Mo4CuLa2KO16 (P1); DFT (r2SCAN); atomic volume 14.3 Å³/atom
Ga3Zn3O8 (R-3m); DFT (r2SCAN); atomic volume 10.4 Å³/atom
Bi2InCuCs2 (Ibam); DFT (PBEsol); atomic volume 35.7 Å³/atom
PbPd3H (Pm-3m); DFT (r2SCAN); atomic volume 14.0 Å³/atom
Au20Co18Ge3 (P-3); DFT (r2SCAN); atomic volume 14.6 Å³/atom
Be4Y5CaP8ON21 (Cm); DFT (r2SCAN); atomic volume 10.9 Å³/atom
CrGaSe3 (R3m); r2SCAN+rVV10; atomic volume 22.3 Å³/atom [experiment: CrGaSe3 (Pnma): volume = 23.41 Å³/atom (diffraction)]
SrHf8C2N8 (P21/m); DFT (r2SCAN); atomic volume 13.5 Å³/atom
In5As3P2 (Cmc21); DFT (r2SCAN); atomic volume 27.3 Å³/atom
Hf4Sn2N3 (C2/m); DFT (r2SCAN); atomic volume 15.6 Å³/atom
ordered Mg0.625Hg0.375 (P6_3/mcm); DFT (r2SCAN); atomic volume 21.5 Å³/atom [experiment: volume = 21.90 Å³/atom (diffraction)]
B2S3 (R-3); optB86b-vdW; atomic volume 17.8 Å³/atom [experiment: B2S3 (P21/c): volume = 20.04 Å³/atom (diffraction)]